formula; space group; functional; remark; highest optical phonon frequency at Γ [1/cm]; experimental value
calcite-type AlBO₃; -; r2SCAN meta-GGA; without LO-TO splitting; 1266; -
Sn₂ZrO₆; Pnnm; r2SCAN meta-GGA; without LO-TO splitting; 766; -
Pb₂TlSe₂Cl; I4/mmm; r2SCAN meta-GGA; without LO-TO splitting; 142; -
AgI; P6̄m2; r2SCAN+rVV10; without LO-TO splitting; 63; AgI (P63mc): highest zone-centre phonon = 112 cm⁻¹ (nanostructure, Raman scattering)
Ta₂CeSr₂N₆; I4/mmm; r2SCAN meta-GGA; without LO-TO splitting; 850; -
LaAgCs₂Cl₆; Fm3̄m; r2SCAN+rVV10; without LO-TO splitting; 297; -
cubic double perovskite NbYBa₂O₆; -; r2SCAN meta-GGA; without LO-TO splitting; 808; highest zone-centre phonon = 806 cm⁻¹ (powder, Raman)
beta-SrCN₂; -; DFT (PBEsol); without LO-TO splitting; 2022; -
NiScP; F4̄3m; r2SCAN+rVV10; without LO-TO splitting; 319; -
CsRb2LuF6; P21/c; r2SCAN meta-GGA; without LO-TO splitting; 472; -
Ge₃Br₄Cl₂; P1̄; r2SCAN+rVV10; without LO-TO splitting; 253; -
Ta₂LaO₅N; P4/mmm; r2SCAN meta-GGA; without LO-TO splitting; 913; -
ZnCl₂; I4̄2d; r2SCAN+rVV10; without LO-TO splitting; 307; -
AlLa₂O₃N; I4mm; r2SCAN meta-GGA; without LO-TO splitting; 643; -
Hf3Cl10; P-1; r2SCAN+rVV10; without LO-TO splitting; 352; -
HfLi₂Se₃; C2/m; r2SCAN meta-GGA; without LO-TO splitting; 290; -
ZnGeTe₅; I4̄; r2SCAN+rVV10; without LO-TO splitting; 233; -
SnPb₂Br₆; I4/mmm; r2SCAN+rVV10; without LO-TO splitting; 140; -
LaCsF₄; P4/mmm; r2SCAN meta-GGA; without LO-TO splitting; 367; -
HgCs₂F₄; I4/mmm; r2SCAN meta-GGA; without LO-TO splitting; 341; -
RbB₂F₇; Cm; r2SCAN+rVV10; without LO-TO splitting; 1260; -
Pb₂BO₃F; P1; r2SCAN meta-GGA; without LO-TO splitting; 1270; -
K2NaVO4; P21/m; r2SCAN meta-GGA; without LO-TO splitting; 864; -
Na₃ScB₂O₆; P2₁/c; r2SCAN meta-GGA; without LO-TO splitting; 1396; -
Li3BiBrCl5; P1; r2SCAN meta-GGA; without LO-TO splitting; 287; -
Pb₃RbO₃F₃; R3; r2SCAN+rVV10; without LO-TO splitting; 543; -
Lu₂C₃N₆; R3̄c; r2SCAN meta-GGA; without LO-TO splitting; 2274; highest zone-centre phonon = 2080 cm⁻¹ (infrared)
K3NaV2O7; C2/m; r2SCAN+rVV10; without LO-TO splitting; 923; -
TiMg₂O₄; Cmmm; r2SCAN meta-GGA; without LO-TO splitting; 658; TiMg2O4 (alloy, Fd-3m): highest zone-centre phonon = 728 cm⁻¹ (Raman spectroscopy)
La3Cu3P4; I-43d; r2SCAN meta-GGA; without LO-TO splitting; 266; -
KIrS₂O₈; C2/m; r2SCAN meta-GGA; without LO-TO splitting; 1287; -
chalcopyrite ZnGeP2; I-42d; r2SCAN meta-GGA; without LO-TO splitting; 394; highest zone-centre phonon = 399 cm⁻¹ (optical phonon spectroscopy)